DFT results

Task: estimate the PBE result for KYCr2O6 (potassium yttrium chromium oxide) (space group P-6m2).
Answer: E_form -2.1 eV/atom

Task: estimate the MACE-MPA-0 (machine-learned potential) result for TiSi3O8 (space group Cmmm).
Answer: atomic volume 9 A^3/atom

Task: estimate the PBEsol result for RbTcO4 (rubidium technetium oxide) (space group I4_1/a) (at 3 GPa).
Answer: CBM effective mass 2.17 m0

Task: estimate the PBE result for TbCo6Si6 (terbium cobalt silicide) (space group P6/mmm).
Answer: E_form -0.5 eV/atom

Task: estimate the LDA result for W2Se3S (space group Cm) (+3% biaxial strain in the (100) plane).
Answer: atomic volume 20 A^3/atom

Task: estimate the HSE06 result for Ge3S4Se2 (space group P-3m1).
Answer: calculated minimum direct energy gap 1.066 eV

Task: estimate the LAK result for MgSnH3 (magnesium tin hydride) (space group Cmcm).
Answer: electronic density of states near the Fermi level (within about 0.2 eV) 0.132 states/eV per atom

Task: estimate the PBEsol result for ScRh6C2S2 (space group Pm).
Answer: atomic volume 13 A^3/atom

Q: What does r2SCAN give for SrBiMnO4 (strontium bismuth manganese oxide) (space group C2)?
A: The maximum site-projected spin moment is 3.760 μB.

As measured, MgGeO3 (Pbca) has an optical gap of 5.68 eV (polycrystal, 295 K, diffuse reflectance).
Q: What does PBE0@PBE give for ilmenite-type MgGeO3 (space group R-3)?
A: The calculated energy band gap is 6.5 eV.

Q: What does PET-OMAD-S+D3(BJ) (machine-learned potential) give for Sn3N4 (tin nitride) (space group I-43d) (remark: without LO-TO splitting)?
A: The top zone-centre optical mode is 703 cm^-1.

Task: estimate the PBE+D3(BJ) result for ordered SnS1.5Se0.5 (space group P3m1) (-3.6% biaxial strain in the (0001) plane, other dimensions held) (remark: doubtful: the gap is so narrow that the bands may be inverted).
Answer: CBM effective mass 0.29 m0